First-principles data

Measurements on Ag3AuTe2 (cubic petzite, I4132) find a band gap of 0.58 eV (powder, 300 K, UV-Vis-NIR diffuse reflectance).
Q: What does r2SCAN+D4 give for Ag3AuTe2 in R32?
A: The calculated VBM–CBM gap is 0.56 eV.

Q: What does HSEsol+SOC give for Mg2In3GaO8 in R-3m (-3.6% biaxial strain in the (11-20) plane)?
A: The calculated smallest valence-to-conduction band gap at the same k-point is 3.680 eV.